Simulation summary

[PBE] Hf2TiVO8 in Pm, #6, +2.25% biaxial strain in the (010) plane: net spin moment = 0.08 μB/atom
[MACE-MPA-0+D3(BJ) (machine-learned potential)] HfZrO4 in P-4m2, #115, +1.2% biaxial strain in the (001) plane: strain energy E_s = 5.603 meV atom⁻¹, mean in-plane stress σ_∥ (positive = tensile) = 6.497 GPa
[PET-MAD-S 1.6 (machine-learned potential)] NaCl-type LaN: heat of formation = -1.65 eV atom⁻¹; vs measured: formation enthalpy = -316.9 kJ/mol, or -1.642 eV/atom (powder, 298 K, oxide melt solution calorimetry)
[PBEsol] WMoO6 in P4cc, #103, +1.5% uniaxial strain along [001], other dimensions held (remark: doubtful): average electron effective mass = 0.24 m₀
[HSE06] Pb3ZrHf2O9 in P4mm, #99: calculated E_g = 3.30 eV
[PBEsol] BaSnSbCl in Amm2, #38, on the lattice of PbSnSbCl: DOS near E_F (about ±0.2 eV) = 0.281 states/eV per atom, mean Fermi speed = 7.139 10⁵ m/s
[PBE] Ga3Al3P4As2 in Pmm2, #25, +2% uniaxial strain along [010]: atomic volume = 22.0 Å3/atom
[SevenNet-l3i5 (machine-learned potential)] Ga2Al3N5 in R3m, +1.5% shear strain between [11-20] and [1-100]: strain energy E_s = 0.948 meV atom⁻¹, shearing stress (τ) = 1.833 GPa
[PBE] B12PbSn in P4/mmm, #123 (remark: doubtful): harmonic mean of the directional hole effective masses = 0.409 m₀
[MACE-MPA-0 (machine-learned potential)] In3Ga3S2Se4, sheet: heat of formation = -0.56 eV atom⁻¹
[CHGNet 0.3.0 (machine-learned potential)] Ca2SbVO6 in P21/c, #14: frequency of the lowest Γ-point optical mode (negative values denote imaginary frequencies) = 100.9 cm⁻¹
[r2SCAN] cubic CaZrO3 in Pm-3m, #221: average electron effective mass = 0.53 m₀